Q: What does DFT-PBE give for ordered Ge$_{0.75}$Si$_{0.25}$O$_2$ [C2/m] (uniaxial strain ∥ [001]: +1%)?
A: The conduction-band effective mass is 0.26 m₀.

Task: estimate the DFT-PBEsol result for Ti$_2$PbSrO$_6$ [P4/mmm] (ordered P4/mmm structure with 33% unlike-atom pairs) (remark: doubtful: the cell's symmetry or starting geometry may have kept it from a lower structure).
Answer: density 6.751 g/cm^3 and mean nearest-neighbour distance 2.113 angstrom

Task: estimate the DFT-PBEsol result for Ni$_2$Pd [Immm] ((010) plane strained biaxially by -2%).
Answer: cell length a 2.553 angstrom, unit cell dimension b 3.620 angstrom, c-axis length 7.621 angstrom, density 10.55 g/cm^3, mean nearest-neighbour distance 2.510 angstrom and min. Pd–1NN distance 2.510 angstrom

Task: estimate the SevenNet-l3i5 (machine-learned potential) result for GeSi$_2$ [C2/m] (uniaxial strain ∥ [100]: -1.5%).
Answer: volume per atom 21.3 Å³/atom

Q: What does DFT (r2SCAN) give for Ir$_5$Ru [C2/m] ([001] axis strained by -3.6%, remaining dimensions unchanged)?
A: The mean nearest-neighbour distance is 2.633 angstrom, the min. Ru–1NN distance is 2.631 angstrom and the distance from Ru to its farthest first-shell neighbor is 2.717 angstrom.

Task: estimate the DFT-PBE result for rock-salt lead telluride [Fm$\bar{3}$m] (remark: without LO-TO splitting).
Answer: highest optical phonon frequency at Γ 28 cm^-1
In the lab, PbTe (Fm-3m) shows a highest zone-centre phonon of 18 cm⁻¹ (rock salt, 5 K, optical spectroscopy).

Q: What does DFT-PBEsol give for T-yttrium tantalate [I4$_1$/a]?
A: The minimum optical phonon frequency ω$_{min}$ at the Γ point (imaginary modes negative) is 71.41 cm^-1, the ⟨ε$_∞$⟩ is 4.689, the zero-frequency electronic refractive index (directional average) is 2.165 and the birefringence (n$_e$ − n$_o$) is -0.049.

Task: estimate the MACE-MPA-0 (machine-learned potential) result for NbTiO$_4$ [P$\bar{4}$m2].
Answer: volume per atom 10.8 Å³/atom